Computed values

* CsRb2YI6 [R3, #146], neutral cesium-on-rubidium antisite (Cs_Rb) (site 2 of 2), 30-atom cell: SCAN+rVV10 calculated largest energy gap near the Fermi level 3.928 eV, calculated ε(lowest unoccupied) − ε(highest occupied) 3.928 eV
* HfSnSSe3, neutral sulfur-on-tin antisite (S_Sn) in a sheet, 24-atom cell: HISS calculated largest energy gap near the Fermi level 1.657 eV, calculated ε(lowest unoccupied) − ε(highest occupied) 1.657 eV
* scheelite LuPO4: DFT-LDA calculated largest energy gap near the Fermi level 5.709 eV, calculated ε(lowest unoccupied) − ε(highest occupied) 5.709 eV; vs measured: LuPO4 (I41/amd): optical gap = 8.6 eV (host exciton creation energy)
* Ba5Cr5O14 [P-3m1], Ta substituting for Cr (site 3 of 3), 1 in 5: HSE06 hybrid DFT (remark: not the ground state; doubtful: the run may have ended in a false, metastable or unconverged electronic or spin state) calculated largest energy gap near the Fermi level 2.631 eV, calculated ε(lowest unoccupied) − ε(highest occupied) 2.631 eV, total magnetization of the cell 9 μ_B
* In3Al2NP4 [Cm], neutral In interstitial, 30-atom cell: HSE06 hybrid DFT calculated largest energy gap near the Fermi level 0.418 eV, calculated ε(lowest unoccupied) − ε(highest occupied) 0.418 eV, total magnetization of the cell 1 μ_B
* NbSeBr3 [P2/c, #13], neutral niobium vacancy (V_Nb), 40-atom cell: HSEsol calculated largest energy gap near the Fermi level 1.010 eV, calculated ε(lowest unoccupied) − ε(highest occupied) 1.010 eV, total magnetization of the cell 1 μ_B, largest on-site spin moment 0.377 μ_B
* wurtzite GaP [P63mc], Re substituting for Ga, 12.5% Re: HSE06 hybrid DFT calculated largest energy gap near the Fermi level 0.513 eV, calculated ε(lowest unoccupied) − ε(highest occupied) 0.513 eV; vs measured: GaP (P63mc): band gap = 2.19 eV (nanostructure, film, 10 K, photoluminescence excitation)
* Tl3BO3 [P63/m], Ga substituting for B, 1 in 4: evGW@r2SCAN calculated largest energy gap near the Fermi level 2.080 eV, calculated ε(lowest unoccupied) − ε(highest occupied) 2.080 eV
* In2GaP2As [Cm, #8], substitutional germanium on the phosphorus site (Ge_P) (site 2 of 4), 1 in 12: HSE06 hybrid DFT calculated largest energy gap near the Fermi level 0.923 eV, calculated ε(lowest unoccupied) − ε(highest occupied) 0.000 eV
* H2MnSeO5 [C2/c, #15]: HSE06 hybrid DFT (remark: not the ground state) calculated largest energy gap near the Fermi level 3.428 eV, calculated ε(lowest unoccupied) − ε(highest occupied) 3.428 eV, largest on-site spin moment 4.608 μ_B
* SrB2MnO6 [R-3, #148], substitutional sulfur on the oxygen site (S_O), 1 in 24: DFT (PBEsol) calculated largest energy gap near the Fermi level 1.469 eV, calculated ε(lowest unoccupied) − ε(highest occupied) 1.469 eV
* PdSnSe4 [C2/m], neutral Sn vacancy, 36-atom cell: HSE06+D3(BJ) calculated largest energy gap near the Fermi level 0.480 eV, calculated ε(lowest unoccupied) − ε(highest occupied) 0.480 eV
* In3Al5P8 [R3m, #160], substitutional nickel on the aluminum site (Ni_Al) (site 4 of 5), 1 in 20: r2SCAN meta-GGA (remark: doubtful: the moment doesn't fit the electron count, so bands are partly filled on this k-mesh) calculated largest energy gap near the Fermi level 0.879 eV, calculated ε(lowest unoccupied) − ε(highest occupied) 0.000 eV
* BaInVF6 [P3m1, #156], neutral helium interstitial (He_i), 27-atom cell: HSE06 hybrid DFT calculated largest energy gap near the Fermi level 3.092 eV, calculated ε(lowest unoccupied) − ε(highest occupied) 3.092 eV, total magnetization of the cell 6 μ_B, largest on-site spin moment 1.649 μ_B
* AuSbS2 [P-1, #2]: HSE06 hybrid DFT calculated largest energy gap near the Fermi level 1.273 eV, calculated ε(lowest unoccupied) − ε(highest occupied) 1.273 eV
* Zr2TiGeO8 [C2/m, #12]: DD-r2SCANH calculated largest energy gap near the Fermi level 3.742 eV, calculated ε(lowest unoccupied) − ε(highest occupied) 3.742 eV
* stannite Cu2HgSnTe4, substitutional manganese on the mercury site (Mn_Hg), 1 in 4: HSE06 hybrid DFT calculated largest energy gap near the Fermi level 0.294 eV, calculated ε(lowest unoccupied) − ε(highest occupied) 0.294 eV, total magnetization of the cell 5 μ_B, largest on-site spin moment 4.600 μ_B
* BaZrO3 [I4/mcm, #140]: r2SCAN+D3(BJ)-ATM calculated largest energy gap near the Fermi level 3.762 eV, calculated ε(lowest unoccupied) − ε(highest occupied) 3.762 eV; vs measured: BaZrO3 (Pm-3m): optical gap = 4.76 eV (assuming an indirect gap, at an unstated temperature, from a Tauc plot of transmission, on a single crystal)
* Fr2ZnTe2 [C2/c, #15]: DD-r2SCANH calculated largest energy gap near the Fermi level 3.282 eV, calculated ε(lowest unoccupied) − ε(highest occupied) 3.282 eV
* GaSe, Cl substituting for Se in a sheet, 1 in 18: DFT-LDA calculated largest energy gap near the Fermi level 1.394 eV, calculated ε(lowest unoccupied) − ε(highest occupied) 0.000 eV
* AgCNS [Pnnm, #58], substitutional cadmium on the silver site (Cd_Ag), 1 in 8: DD-r2SCANH calculated largest energy gap near the Fermi level 1.848 eV, calculated ε(lowest unoccupied) − ε(highest occupied) 1.817 eV, total magnetization of the cell 1 μ_B, largest on-site spin moment 0.248 μ_B; vs measured: AgCNS (C2/c): band gap = 3.4 eV (powder, nanostructure, diffuse reflectance)
* Fr4TeO5 [I4, #79], substitutional tantalum on the tellurium site (Ta_Te), 1 in 4: OFR2 (remark: doubtful: the cell's symmetry or starting geometry may have kept it from a lower structure) calculated largest energy gap near the Fermi level 1.272 eV, calculated ε(lowest unoccupied) − ε(highest occupied) 0.279 eV
* Zn2SiO4 [I-42d]: HSE06@PBE calculated largest energy gap near the Fermi level 4.718 eV, calculated ε(lowest unoccupied) − ε(highest occupied) 4.718 eV; vs measured: Zn2SiO4 (willemite, R-3): band gap = 5.4 eV
* Rb2SeF4Br2 [I4/mmm], Ba substituting for Rb, 1 in 8: HSE06 hybrid DFT calculated largest energy gap near the Fermi level 1.786 eV, calculated ε(lowest unoccupied) − ε(highest occupied) 0.000 eV, largest on-site spin moment 0.135 μ_B